Calculated properties

According to r²SCAN+rVV10, TlAs$_2$O$_6$ (P$\bar{3}$1m) has a theoretical bandgap energy of 0.00 eV.
At the r²SCAN+rVV10 level, the (101) face of CuAg$_3$Si$_2$Te$_6$ (P1) (remark: may be polar) shows a surface energy of 0.43 J/m².
According to r²SCAN, the (010) surface of TlCuTiS3 (Cmcm) has a work function of 3.85 eV.
At the Meep, on r²SCAN with the gap of HSE06 level, Nb$_2$TiCaBa$_4$O$_{12}$ (R$\bar{3}$m) shows a WGP extinction ratio at 193 nm of 48.3 dB and a wire-grid transmission for the passed polarisation at 193 nm of 28 %.
According to r²SCAN, Cr$_4$C$_3$N (Pmm2) has an enthalpy of formation of -0.10 eV atom⁻¹.
At the HSE level, ZnSiAs2 (P-4m2) shows an average volume per atom of 21.6 Å³/atom.
According to r²SCAN, the (013) face of rubidium oxide (Rb$_2$O$_2$) (Immm) has a surface energy of 0.26 J/m².
At the r²SCAN+rVV10 level, ordered Ba$_{0.5}$Sr$_{0.5}$MgZnP$_2$ (P2$_1$/m) shows a shear elastic modulus of 35 GPa and a Young's modulus of 89 GPa.
At the r²SCAN level, the (201) face of Nb$_2$TaHO$_3$ (P4/mmm) shows a surface energy of 1.76 J/m².
According to Boltzmann equation in PET-MAD, on a structure that the potential relaxed and DFT didn't, aluminum tantalum oxide (AlTaO$_4$) (Pbcn) (temperature: 300) has a mean lattice thermal conductivity κ$_L$ at 300 K (BTE, machine learning potential) of 10.97 W/(m K), a κ$_{ph}$ at 300 K along the most thermally conductive direction, from the BTE using a machine learning potential (MLP) of 13.68 W/(m K), a smallest eigenvalue of κ$_{lat}$ (ML potential, phonon BTE, T = 300 K) of 7.37 W/(m K), a ratio of maximum to minimum directional lattice thermal conductivity at 300 K from the Boltzmann transport equation with a machine learning interatomic potential of 1.86, a mean lattice contribution to the thermal conductivity at 300 K with all elements monoisotopic (Boltzmann equation, machine-learnt potential) of 10.97 W/(m K) and an average phonon broadening relative to mode frequency at 300 K from the BTE with a machine-learning force field of 1.28 %. Experimentally, AlTaO4 (C2/m) has a thermal conductivity of 3.9 W/(m K) (polycrystal, 94.5% dense, 298 K, laser flash with DSC heat capacity).
At the r²SCAN's bands fitted to HSE06's (with spin-orbit coupling) level, ordered Cd$_{0.5}$Zn$_{0.5}$Sb$_2$ (P2$_1$/c) shows a HSE06 band gap of the underlying bands, including spin–orbit coupling of 0.84 eV.
At the r²SCAN level, VMoH4 (P4/mmm) shows a max. atomic moment of 1.32 Bohr magnetons, a saturation magnetic polarisation J$_s$ of 0.00 T, an abs((N_↑ − N_↓)/(N_↑ + N_↓)) at E$_F$ of 0.00 % and a ferromagnetic stabilization energy relative to the lowest competing magnetic order of -103 meV per magnetic atom.
According to r²SCAN, gadolinium scandium oxide (Gd$_5$Sc$_3$O$_{12}$) (I2$_1$2$_1$2$_1$) (remark: without LO-TO splitting) has a highest phonon wavenumber at q = 0 (without LO–TO splitting) of 606 cm^-1.
According to r²SCAN+DMFT at 600 K with a fixed double counting, paramagnetic, with an assumed rate for phonons, MnCu7 (I4/mmm) has an electrical resistivity at 600 K from dynamical mean-field theory of 60 μΩ cm and a thermoelectric power calculated within DMFT at 600 K of 28 μV K⁻¹.
According to r²SCAN, the (101) face of zirconium cobalt germanide (ZrCoGe) (Pnma) has a surface energy of 1.72 J/m².
According to r²SCAN+rVV10, the (111) face of thallium yttrium telluride (TlYTe$_4$) (P4/nmm) has a work function of 4.44 eV.